GaY3N4 (gallium yttrium nitride) [Imm2] by DFT-r2SCAN -> calculated band-gap energy 0.81 eV
COTe [R3m], +1% [11-20] uniaxial strain by HSE06+D3 -> calculated band-gap energy 3.99 eV
PdNiGe2 [P21/m], at 3 GPa by DFT-HSE06 -> calculated band-gap energy 0.00 eV
Sn3Bi2Se3Te3 [C2/m], +3% (010) biaxial strain by DFT-HSE06 -> calculated band-gap energy 0.00 eV
Rb2NiCl5 [I4mm] by r²SCAN+SOC -> calculated band-gap energy 0.75 eV
La3Co2N6 (lanthanum cobalt nitride) [I4/mmm] by DFT-r2SCAN -> calculated band-gap energy 0.00 eV
Ba2Hg4Si3GeO14 [Pm] by DFT-HSE06 -> calculated band-gap energy 2.39 eV
MgZn3Se3Te [Amm2] by DFT-r2SCAN -> calculated band-gap energy 1.73 eV
BaCuTeO6 [P-31m] by DFT-r2SCAN -> calculated band-gap energy 0.00 eV
Ca2TiO3F2 [P4/nmm] by PBEsol0 -> calculated band-gap energy 4.72 eV
Bi3SbO2S4 [Cm], under an applied pressure of 1.5 GPa by DFT-HSE06 -> calculated band-gap energy 1.91 eV
rock-salt neptunium monosulfide, +1.6% (001) biaxial strain by DFT-HSE06 -> calculated band-gap energy 0.00 eV
Mo2TiSe3Te3 [Cm] by DFT-HSE06 -> calculated band-gap energy 0.00 eV
Nb4Mn4Ni4Al3Ga [P-43m] by DFT-HSE06 -> calculated band-gap energy 0.00 eV
RuCoAg2Al6 intermetallic [P3m1] by HSEsol+SOC -> calculated band-gap energy 0.00 eV
Sn5SSe3Te [I4mm], +2% [001] uniaxial strain by DFT-r2SCAN -> calculated band-gap energy 0.28 eV
Y5ScNi2Zn4 intermetallic [C2/m] by MS-PBEl -> calculated band-gap energy 0.00 eV
ordered Hf0.5Ti0.5Rh3 [P4/mmm], +2.4% (001) biaxial strain by r²SCAN+SOC -> calculated band-gap energy 0.00 eV
C4Cl3CoO4Ge [R3] by DD-r²SCANH -> calculated band-gap energy 6.70 eV
Pd5Ag intermetallic [C2/m], +2% (001) biaxial strain by DFT-HSE06 -> calculated band-gap energy 0.00 eV
CsAgAu2Se2 (cesium silver gold selenide) [C2/m], -1.6% (001) biaxial strain by DFT-HSE06 -> calculated band-gap energy 2.52 eV
tin ditelluride (SnTe2) [P21/c] by HSE06+D3(BJ) -> calculated band-gap energy 0.75 eV
ZrS2Br2 [C2/m] by HSE06+D3 -> calculated band-gap energy 2.39 eV
Zn4TeSSe2 [Cm], +1.2% [010] uniaxial strain by DFT-PBEsol -> calculated band-gap energy 0.88 eV
CsYHgSe3 (cesium yttrium mercury selenide) [Cmcm] by GW (G0W0 from HSE06) -> calculated band-gap energy 2.80 eV; vs experiment: band gap = 2.54 eV (single crystal, (001) face, single-crystal optical absorption)
Ba3La3InO9 (barium lanthanum indium oxide) [R3] by SCAN+rVV10 -> calculated band-gap energy 3.12 eV
SrPb2SnTe3S [Pm] by DFT-HSE06 -> calculated band-gap energy 1.10 eV
β-acetonitrile (C2H3N), under an applied pressure of 4 GPa by GW (G0W0 from HSE06) -> calculated band-gap energy 9.96 eV
Y3Pd2In3 intermetallic [P-62m], under biaxial strain of -2.4% in the (0001) plane, other dimensions fixed by DFT-r2SCAN -> calculated band-gap energy 0.00 eV
ordered Zr0.75Ti0.25S2 [R-3m] by HSE06+D3 -> calculated band-gap energy 1.34 eV
HfZrPd12In2 intermetallic [I4/mmm] by DFT-HSE06 -> calculated band-gap energy 0.00 eV
Ru3GaGe2 (ruthenium gallium germanide) [P6/mmm], ordering with P6/mmm symmetry, 60% of pairs unlike by PBEsol+DMFT -> calculated band-gap energy 0.00 eV